Calculated properties

| formula | symmetry | case | experimental value | functional | result |
|---|---|---|---|---|---|
| RbMgAgTe2 | I-4m2 | on the lattice of CsMgAgTe2 | - | LC-ωPBE | calculated band gap 6.77 eV |
| ScCoFeGe2 | I-4m2, No. 119 | (001) in-plane biaxial strain of -0.75% | - | rMS-RPBEl | D(E) averaged from about 0.2 eV below to about 0.2 eV above EF 0.522 states/eV per atom; elastic strain energy 1.403 meV per atom; ⟨σ∥⟩ (tension positive) -1.625 GPa |
| MnPt | P4/mmm, No. 123 | - | volume 14.66 Å³/atom (diffraction) | rMS-RPBEl | average volume per atom 14.5 Å³ per atom |
| PbHgS2 | Pmc21 | - | - | HSE06 | ΔEf -0.33 eV/atom |